Simulation summary

crystal & space group & case & theory & volume per atom [Å3/atom] & expt. \\
\hline
2H-SiC & P63mc & - & PBE & 10.5 & volume 10.34 Å³/atom (diffraction) \\
Mo3TiC4 & C2/m & - & PET-OMAD-S (machine-learned potential) & 10.1 & - \\
Sc2YN3 & C2/m & ε_biax = +2% in the (100) plane & r2SCAN & 12.9 & - \\
NbSe2F & Amm2 & - & PBE & 28.1 & - \\
PtNi & R-3m & - & PBEsol & 13.0 & - \\
NiCo3Si4 & R3 & - & PBEsol & 10.7 & - \\
Ni2PdSi6 & I4/mmm & 4.5 GPa & PET-OMAD-S (machine-learned potential) & 13.6 & - \\
In3P2As & I-4m2 & - & GFN1-xTB (tight binding) & 27.0 & - \\